First-principles data

Ta4CrW3N4 (space group I4mm) by LAK -> near-Fermi-level density of states (DOS, window half-width ≈ 0.4 eV) 0.280 states/eV per atom
FeGaO4 (space group P21/c), on the lattice of RuGaO4 by vdW-DF-cx -> near-Fermi-level density of states (DOS, window half-width ≈ 0.4 eV) 0.389 states/eV per atom, DOS spin polarization near EF -17.76 %, largest local spin magnetic moment μ_spin 2.164 μB
TiNb2 (space group P63/mmc) by r2SCAN+rVV10 -> near-Fermi-level density of states (DOS, window half-width ≈ 0.4 eV) 1.412 states/eV per atom
V11Mo (space group Immm), +1.5% uniaxial strain along [010], other dimensions held by LDA -> near-Fermi-level density of states (DOS, window half-width ≈ 0.4 eV) 1.559 states/eV per atom
Cu2SnBi (space group P3m1) by MGGAC -> near-Fermi-level density of states (DOS, window half-width ≈ 0.4 eV) 0.361 states/eV per atom
Ti2TaMoC3 (space group P-1), P-1 order with 60% unlike pairs by HSE06 -> near-Fermi-level density of states (DOS, window half-width ≈ 0.4 eV) 0.311 states/eV per atom
La3Co2N6 (space group I4/mmm) by SOGGA -> near-Fermi-level density of states (DOS, window half-width ≈ 0.4 eV) 0.762 states/eV per atom, DOS spin polarization near EF -17.72 %, largest local spin magnetic moment μ_spin 0.601 μB
SrCaIrAuIn4 (space group P1), -1% biaxial strain in the (001) plane by PBEsol -> near-Fermi-level density of states (DOS, window half-width ≈ 0.4 eV) 0.456 states/eV per atom, strain energy per atom 1.334 meV per atom, average in-plane stress (tensile positive) -0.914 GPa
Ba3Bi2S7 (space group I4/mmm) by mBEEF -> near-Fermi-level density of states (DOS, window half-width ≈ 0.4 eV) 0.379 states/eV per atom
perovskite lutetium nickelate (space group Pnma), +6.75% shear strain between [010] and [100] by HSE06 -> near-Fermi-level density of states (DOS, window half-width ≈ 0.4 eV) 0.091 states/eV per atom, DOS spin polarization near EF 100 %, largest local spin magnetic moment μ_spin 1.192 μB [experiment: LuNiO3 (Pnma): ordered moment = 1.4 μB (for Ni, the larger of two Ni sites' moments, at 2 K, by neutron diffraction, on a powder)]
Ta2AlWN2 (space group P21/m) by PBEsol -> near-Fermi-level density of states (DOS, window half-width ≈ 0.4 eV) 0.384 states/eV per atom
MoZr5N5 (space group C2/m) by MS-B86bl -> near-Fermi-level density of states (DOS, window half-width ≈ 0.4 eV) 0.492 states/eV per atom
Y6AsBi3Sb2 (space group C2), +3% uniaxial strain along [100], other dimensions held by r2SCAN -> near-Fermi-level density of states (DOS, window half-width ≈ 0.4 eV) 0.125 states/eV per atom, strain energy per atom 8.827 meV per atom, uniaxial normal stress (compression negative) 3.132 GPa
U4Te3O4 (space group I4/mmm), +4.5% uniaxial strain along [001], other dimensions held by HSE06 (remark: doubtful) -> near-Fermi-level density of states (DOS, window half-width ≈ 0.4 eV) 0.465 states/eV per atom, DOS spin polarization near EF 98.85 %
Co3PtPd (space group R3m), spins alternating (11-20) planes by r2SCAN+rVV10 -> near-Fermi-level density of states (DOS, window half-width ≈ 0.4 eV) 0.953 states/eV per atom, largest local spin magnetic moment μ_spin 2.011 μB
Ba2Ni3PtP8 (space group P-4m2) by HSE06 -> near-Fermi-level density of states (DOS, window half-width ≈ 0.4 eV) 0.261 states/eV per atom
Y5Ti3N8 (space group R-3m), +1.6% uniaxial strain along [1-100] by AM05 -> near-Fermi-level density of states (DOS, window half-width ≈ 0.4 eV) 0.288 states/eV per atom
AgAu3O4 (space group P-1), P-1 order with 46% unlike pairs by SOGGA -> near-Fermi-level density of states (DOS, window half-width ≈ 0.4 eV) 0.270 states/eV per atom
HfV2SnS8 (space group P2/m), spins alternating (001) planes by SCAN+rVV10 -> near-Fermi-level density of states (DOS, window half-width ≈ 0.4 eV) 0.348 states/eV per atom, largest local spin magnetic moment μ_spin 1.259 μB
Ta2Nb9 (space group C2/m) by SCAN+rVV10 -> near-Fermi-level density of states (DOS, window half-width ≈ 0.4 eV) 1.382 states/eV per atom
Pt5Zn3 (space group Pbam) by r2SCAN+SOC -> near-Fermi-level density of states (DOS, window half-width ≈ 0.4 eV) 0.508 states/eV per atom
Ru3Ni3GeSi5 (space group P4mm) by PBEsol -> near-Fermi-level density of states (DOS, window half-width ≈ 0.4 eV) 0.446 states/eV per atom, Voigt–Reuss–Hill shear modulus 51.63 GPa, polycrystalline Young's modulus (Hill) 143.0 GPa, C11 236.2 GPa, C12 232.8 GPa, C13 138.6 GPa
PdAuAl2 (space group P4/mmm) by r2SCAN -> near-Fermi-level density of states (DOS, window half-width ≈ 0.4 eV) 0.225 states/eV per atom, energy relative to the P-3m1 phase -93.55 meV per atom
Ta3NbFe4Co4Ga4 (space group P-43m), -3% biaxial strain in the (111) plane by PBEsol -> near-Fermi-level density of states (DOS, window half-width ≈ 0.4 eV) 0.608 states/eV per atom, DOS spin polarization near EF 46.93 %, largest local spin magnetic moment μ_spin 0.567 μB, average in-plane stress (tensile positive) -13.99 GPa
Fe2Pd3Au (space group P4/mmm), no spin by r2SCAN -> near-Fermi-level density of states (DOS, window half-width ≈ 0.4 eV) 1.723 states/eV per atom
Sc2W2BC2 (space group P1), +1.6% biaxial strain in the (001) plane by HSE06 -> near-Fermi-level density of states (DOS, window half-width ≈ 0.4 eV) 0.326 states/eV per atom, strain energy per atom 8.626 meV per atom, average in-plane stress (tensile positive) 6.355 GPa
NbPt4Se8Te2 (space group P3m1) by PBEsol+SOC -> near-Fermi-level density of states (DOS, window half-width ≈ 0.4 eV) 0.403 states/eV per atom
NbWFe2Co8 (space group P-4m2) by r2SCAN -> near-Fermi-level density of states (DOS, window half-width ≈ 0.4 eV) 1.041 states/eV per atom, DOS spin polarization near EF -50.52 %, largest local spin magnetic moment μ_spin 2.902 μB
WReS2Te2 (space group Cm), at 2 GPa by HSE06+D3(BJ) -> near-Fermi-level density of states (DOS, window half-width ≈ 0.4 eV) 0.114 states/eV per atom
Sn4GaS8 (space group F-43m) by MS0 -> near-Fermi-level density of states (DOS, window half-width ≈ 0.4 eV) 0.481 states/eV per atom
Mn3CoPtNi7 (space group Pmm2) by optB86b-vdW -> near-Fermi-level density of states (DOS, window half-width ≈ 0.4 eV) 1.240 states/eV per atom, DOS spin polarization near EF 3.96 %, largest local spin magnetic moment μ_spin 3.228 μB
Sn2In2Te5 (space group P-3m1), P-3m1 order with 0% unlike pairs by rev-vdW-DF2 -> near-Fermi-level density of states (DOS, window half-width ≈ 0.4 eV) 0.417 states/eV per atom, E − E(P-3m1 order, 29% unlike pairs) -6.902 meV per atom